First-principles data

beta-GaS in No. 194 was studied in DD-r2SCANH, where its calculated min. direct gap equals 3.135 eV. As measured, it has a smallest direct gap of 3.05 eV. W2AlGaS8 in Cm (+2.25% shear strain between [010] and [100]) was studied in LDA, where its density of states within about 0.4 eV of the Fermi energy equals 0.211 states/eV per atom, its strain energy equals 1.479 meV/atom and its shear stress τ equals 1.211 GPa. NaSrSb in No. 216 was studied in r2SCAN, where its volume equals 37.2 Å³ per atom. Within SCC-DFTB (tight binding), Ag in No. 225 (+1.5% equibiaxial strain in (110), other strain components zero) is found to have a density of states within about 0.2 eV of the Fermi energy of 0.346 states/eV per atom, a Fermi-surface average of vF of 11.53 10⁵ m/s, a strain energy of 5.969 meV/atom and a half-trace of the in-plane stress tensor (compression negative) of 3.222 GPa.